According to MACE-MPA-0 (machine-learned potential), Sr2TiPbO6 (space group No. 12) has an arithmetic mean of the Voigt and Reuss shear moduli of 59.67 GPa, a Young's modulus (Voigt–Reuss–Hill average) of 156.4 GPa, a VRH Poisson's ratio of 0.311, a longitudinal sound speed in the polycrystalline material of 5.843 km s⁻¹, a polycrystalline transverse sound velocity of 3.061 km s⁻¹ and a Debye temperature ΘD from the average sound velocity of 425.7 K.
At the PBE0-1/3+SOC level, BaRaPb2F8 (space group P4/mmm) shows an arithmetic mean of the Voigt and Reuss shear moduli of 24.21 GPa, a Young's modulus (Voigt–Reuss–Hill average) of 64.56 GPa, a maximum zone-centre vibrational frequency of the computational cell of 328.8 cm^-1, a mixing enthalpy with respect to Pm-3m BaRa3F8 and Pm-3m BaPb3F8 of 9.275 meV per atom, a VRH Poisson's ratio of 0.334 and a longitudinal sound speed in the polycrystalline material of 3.779 km s⁻¹.
At the PET-OMat-S+D3(BJ) (machine-learned potential) level, Sc2Br4ICl (space group No. 8) shows an arithmetic mean of the Voigt and Reuss shear moduli of 7.95 GPa, a Young's modulus (Voigt–Reuss–Hill average) of 20.18 GPa, a maximum zone-centre vibrational frequency of the computational cell of 303.5 cm^-1, a mixing enthalpy with respect to C2/m ScBr2I and C2/m ScBr2Cl of 2.814 meV per atom and a VRH Poisson's ratio of 0.270.
According to PET-MAD-S 1.6 (machine-learned potential), LaAgCuAl3 (space group No. 187) has an arithmetic mean of the Voigt and Reuss shear moduli of 43.37 GPa, a Young's modulus (Voigt–Reuss–Hill average) of 111.2 GPa, an elastic modulus C11 of 131.7 GPa, an elastic modulus C12 of 57.23 GPa, an elastic modulus C13 of 57.99 GPa and an elastic modulus C33 of 156.7 GPa.
At the PET-OMAD-S (machine-learned potential) level, MgHg2Se3 (space group No. 36) shows an arithmetic mean of the Voigt and Reuss shear moduli of 12.15 GPa, a Young's modulus (Voigt–Reuss–Hill average) of 33.62 GPa, a VRH Poisson's ratio of 0.384, a longitudinal sound speed in the polycrystalline material of 3.127 km s⁻¹, a polycrystalline transverse sound velocity of 1.358 km s⁻¹ and a Debye temperature ΘD from the average sound velocity of 150.7 K.
According to PET-OMat-S (machine-learned potential), Ga2SeTeS (space group Cc) has an arithmetic mean of the Voigt and Reuss shear moduli of 18.82 GPa, a Young's modulus (Voigt–Reuss–Hill average) of 45.30 GPa, a maximum zone-centre vibrational frequency of the computational cell of 286.4 cm^-1, a mixing enthalpy with respect to Imm2 Ga2SeTe2 and Imm2 Ga2SeS2 of 18.07 meV per atom, a VRH Poisson's ratio of 0.203 and a longitudinal sound speed in the polycrystalline material of 3.319 km s⁻¹.
According to rigid-ion Morse (force field), Al4GeSnO10 (space group Amm2) has an arithmetic mean of the Voigt and Reuss shear moduli of 88.14 GPa, a Young's modulus (Voigt–Reuss–Hill average) of 230.8 GPa, a VRH Poisson's ratio of 0.310, a longitudinal sound speed in the polycrystalline material of 8.300 km s⁻¹, a polycrystalline transverse sound velocity of 4.358 km s⁻¹ and a Debye temperature ΘD from the average sound velocity of 667.6 K.
According to PET-MAD-S 1.6 (machine-learned potential), Hf2N2Se (space group No. 71) has an arithmetic mean of the Voigt and Reuss shear moduli of 63.14 GPa, a Young's modulus (Voigt–Reuss–Hill average) of 162.3 GPa, a VRH Poisson's ratio of 0.285, a longitudinal sound speed in the polycrystalline material of 4.884 km s⁻¹, a polycrystalline transverse sound velocity of 2.678 km s⁻¹ and a Debye temperature ΘD from the average sound velocity of 342.4 K.
At the PET-OMAD-S (machine-learned potential) level, LaRhTe (space group No. 216) shows an arithmetic mean of the Voigt and Reuss shear moduli of 39.67 GPa, a Young's modulus (Voigt–Reuss–Hill average) of 105.1 GPa, an elastic modulus C11 of 177.2 GPa, an elastic modulus C12 of 61.03 GPa, an elastic modulus C44 of 30.61 GPa and a VRH Poisson's ratio of 0.324.
According to DFT (PBEsol), Hf5TiIn2 (space group No. 21) has an arithmetic mean of the Voigt and Reuss shear moduli of 61.94 GPa, a Young's modulus (Voigt–Reuss–Hill average) of 157.0 GPa, a maximum zone-centre vibrational frequency of the computational cell of 212.0 cm^-1, a mixing enthalpy with respect to I4/mmm Ti3In and I4/mmm Hf3In of 15.64 meV per atom, a VRH Poisson's ratio of 0.268 and a longitudinal sound speed in the polycrystalline material of 4.063 km s⁻¹.
At the DFT (PBEsol) level, RbAgS (space group P-6m2) shows an arithmetic mean of the Voigt and Reuss shear moduli of 19.44 GPa, a Young's modulus (Voigt–Reuss–Hill average) of 49.62 GPa, an elastic modulus C11 of 89.66 GPa, an elastic modulus C12 of 44.16 GPa and an elastic modulus C13 of 13.60 GPa.
At the PET-OMAD-S (machine-learned potential) level, SrCaS2 (space group No. 166) shows an arithmetic mean of the Voigt and Reuss shear moduli of 35.33 GPa, a Young's modulus (Voigt–Reuss–Hill average) of 87.47 GPa, an elastic modulus C11 of 99.05 GPa, an elastic modulus C12 of 29.89 GPa, an elastic modulus C13 of 37.43 GPa and an elastic modulus C33 of 93.06 GPa.
At the DFT (PBEsol) level, CdSiTeO6 (space group P312) shows an arithmetic mean of the Voigt and Reuss shear moduli of 62.76 GPa, a Young's modulus (Voigt–Reuss–Hill average) of 163.9 GPa, an elastic modulus C11 of 321.4 GPa, an elastic modulus C12 of 143.5 GPa and an elastic modulus C13 of 72.35 GPa.
According to PET-OMat-S (machine-learned potential), Ti6Al2N (space group No. 164) has an arithmetic mean of the Voigt and Reuss shear moduli of 70.21 GPa, a Young's modulus (Voigt–Reuss–Hill average) of 177.7 GPa, an elastic modulus C11 of 218.6 GPa, an elastic modulus C12 of 86.10 GPa, an elastic modulus C13 of 71.32 GPa and an elastic modulus C33 of 241.5 GPa.
At the SevenNet-l3i5 (machine-learned potential) level, LaAu2AgAl2 (space group P-3m1) shows an arithmetic mean of the Voigt and Reuss shear moduli of 20.00 GPa, a Young's modulus (Voigt–Reuss–Hill average) of 55.27 GPa, an elastic modulus C11 of 117.6 GPa, an elastic modulus C12 of 74.87 GPa, an elastic modulus C13 of 60.72 GPa and an elastic modulus C33 of 88.27 GPa.
At the DFT (PBEsol) level, BaCa2PAs (space group No. 99) shows an arithmetic mean of the Voigt and Reuss shear moduli of 9.00 GPa, a Young's modulus (Voigt–Reuss–Hill average) of 24.52 GPa, an elastic modulus C11 of 55.32 GPa, an elastic modulus C12 of 11.32 GPa and an elastic modulus C13 of 23.21 GPa.
According to PET-MAD-S 1.6 (machine-learned potential), Ir2CuAl (space group No. 99) has an arithmetic mean of the Voigt and Reuss shear moduli of 98.02 GPa, a Young's modulus (Voigt–Reuss–Hill average) of 256.7 GPa, an elastic modulus C11 of 310.5 GPa, an elastic modulus C12 of 171.0 GPa, an elastic modulus C13 of 200.4 GPa and an elastic modulus C33 of 258.9 GPa.
At the PET-MAD-S 1.6 (machine-learned potential) level, Al6P3As2Sb (space group No. 156) shows an arithmetic mean of the Voigt and Reuss shear moduli of 39.51 GPa, a Young's modulus (Voigt–Reuss–Hill average) of 99.92 GPa, an elastic modulus C11 of 125.3 GPa, an elastic modulus C12 of 48.49 GPa, an elastic modulus C13 of 33.85 GPa and an elastic modulus C33 of 153.6 GPa.
According to PET-OMat-S (machine-learned potential), Au2AgIn2Sn (space group No. 115) has an arithmetic mean of the Voigt and Reuss shear moduli of 7.75 GPa, a Young's modulus (Voigt–Reuss–Hill average) of 22.31 GPa, an elastic modulus C11 of 76.31 GPa, an elastic modulus C12 of 52.16 GPa, an elastic modulus C13 of 54.60 GPa and an elastic modulus C33 of 73.67 GPa.
At the DFT (PBEsol) level, Hf2SnGeO8 (space group No. 119) shows an arithmetic mean of the Voigt and Reuss shear moduli of 65.11 GPa, a Young's modulus (Voigt–Reuss–Hill average) of 176.4 GPa, a maximum zone-centre vibrational frequency of the computational cell of 862.0 cm^-1, a mixing enthalpy with respect to I41/amd HfGeO4 and I41/amd HfSnO4 of 11.06 meV per atom, a VRH Poisson's ratio of 0.354 and a longitudinal sound speed in the polycrystalline material of 6.156 km s⁻¹.
According to PET-OMat-S (machine-learned potential), CoNiGe2Si2 (space group R-3m) has an arithmetic mean of the Voigt and Reuss shear moduli of 39.92 GPa, a Young's modulus (Voigt–Reuss–Hill average) of 109.4 GPa, an elastic modulus C11 of 194.7 GPa, an elastic modulus C12 of 109.8 GPa, an elastic modulus C13 of 116.1 GPa and an elastic modulus C33 of 187.0 GPa.
According to MEAM (force field), MnFeNi10 (space group C2/m) has an arithmetic mean of the Voigt and Reuss shear moduli of 80.26 GPa, a Young's modulus (Voigt–Reuss–Hill average) of 209.8 GPa, a VRH Poisson's ratio of 0.307, a longitudinal sound speed in the polycrystalline material of 5.775 km s⁻¹, a polycrystalline transverse sound velocity of 3.046 km s⁻¹ and a Debye temperature ΘD from the average sound velocity of 453.7 K.
According to MACE-MPA-0+D3(BJ) (machine-learned potential), Sn5GeAs6 (space group Cm) has an arithmetic mean of the Voigt and Reuss shear moduli of 17.03 GPa, a Young's modulus (Voigt–Reuss–Hill average) of 44.10 GPa, a maximum zone-centre vibrational frequency of the computational cell of 242.2 cm^-1, a mixing enthalpy with respect to C2/m GeAs and C2/m SnAs of 7.669 meV per atom and a VRH Poisson's ratio of 0.295.
At the PET-OMAD-S (machine-learned potential) level, Al2GaN3 (space group No. 164) shows an arithmetic mean of the Voigt and Reuss shear moduli of 177.5 GPa, a Young's modulus (Voigt–Reuss–Hill average) of 435.5 GPa, an elastic modulus C11 of 554.3 GPa, an elastic modulus C12 of 139.7 GPa, an elastic modulus C13 of 96.00 GPa and an elastic modulus C33 of 617.5 GPa.
At the PET-OMAD-S (machine-learned potential) level, WTa2Pt (space group P4/mmm) (on the lattice of WMo2Pt) shows an arithmetic mean of the Voigt and Reuss shear moduli of 59.45 GPa, a Young's modulus (Voigt–Reuss–Hill average) of 169.5 GPa, an elastic modulus C11 of 391.9 GPa, an elastic modulus C12 of 384.2 GPa, an elastic modulus C13 of 361.4 GPa and an elastic modulus C33 of 420.5 GPa.
At the PET-MAD-S 1.6+D3(BJ) (machine-learned potential) level, Lu2YAlO6 (space group No. 148) shows an arithmetic mean of the Voigt and Reuss shear moduli of 75.24 GPa, a Young's modulus (Voigt–Reuss–Hill average) of 192.5 GPa, an elastic modulus C11 of 333.0 GPa, an elastic modulus C12 of 125.6 GPa, an elastic modulus C13 of 55.09 GPa and an elastic modulus C33 of 219.6 GPa.
At the PET-OMat-S (machine-learned potential) level, CdHgZnSe3 (space group No. 8) shows an arithmetic mean of the Voigt and Reuss shear moduli of 18.25 GPa, a Young's modulus (Voigt–Reuss–Hill average) of 48.38 GPa, a VRH Poisson's ratio of 0.326, a longitudinal sound speed in the polycrystalline material of 3.404 km s⁻¹, a polycrystalline transverse sound velocity of 1.730 km s⁻¹ and a Debye temperature ΘD from the average sound velocity of 190.2 K.
At the DFT (PBEsol) level, Ga2SbBi (space group No. 122) shows an arithmetic mean of the Voigt and Reuss shear moduli of 25.23 GPa, a Young's modulus (Voigt–Reuss–Hill average) of 64.07 GPa, an elastic modulus C11 of 69.80 GPa, an elastic modulus C12 of 34.36 GPa, an elastic modulus C13 of 34.69 GPa and an elastic modulus C33 of 70.32 GPa.
According to DFT (PBEsol), Li2ZnGeS2Se2 (space group No. 5) has an arithmetic mean of the Voigt and Reuss shear moduli of 18.18 GPa, a Young's modulus (Voigt–Reuss–Hill average) of 47.95 GPa, a VRH Poisson's ratio of 0.319, a longitudinal sound speed in the polycrystalline material of 4.291 km s⁻¹ and a polycrystalline transverse sound velocity of 2.212 km s⁻¹.
At the PET-OMAD-S (machine-learned potential) level, TiCu2Sb (space group No. 123) shows an arithmetic mean of the Voigt and Reuss shear moduli of 58.59 GPa, a Young's modulus (Voigt–Reuss–Hill average) of 151.3 GPa, an elastic modulus C11 of 196.4 GPa, an elastic modulus C12 of 102.2 GPa, an elastic modulus C13 of 79.69 GPa and an elastic modulus C33 of 178.0 GPa.
According to r2SCAN meta-GGA, YVO4 (space group No. 141) has an arithmetic mean of the Voigt and Reuss shear moduli of 53.35 GPa, a Young's modulus (Voigt–Reuss–Hill average) of 142.1 GPa, an elastic modulus C11 of 254.4 GPa, an elastic modulus C12 of 50.46 GPa, an elastic modulus C13 of 88.60 GPa and an elastic modulus C33 of 318.8 GPa. In the lab, YVO4 (I41/amd) shows a Young's modulus of 133 GPa, a C11 of 244.5 GPa (zircon, 300 K, ultrasonic), a C12 of 48.9 GPa, a C13 of 81.2 GPa and a C33 of 313.7 GPa (zircon, 300 K, ultrasonic).
According to PET-OMat-S (machine-learned potential), YScO2S (space group No. 99) has an arithmetic mean of the Voigt and Reuss shear moduli of 34.80 GPa, a Young's modulus (Voigt–Reuss–Hill average) of 93.30 GPa, an elastic modulus C11 of 186.7 GPa, an elastic modulus C12 of 55.83 GPa, an elastic modulus C13 of 63.54 GPa and an elastic modulus C33 of 142.3 GPa.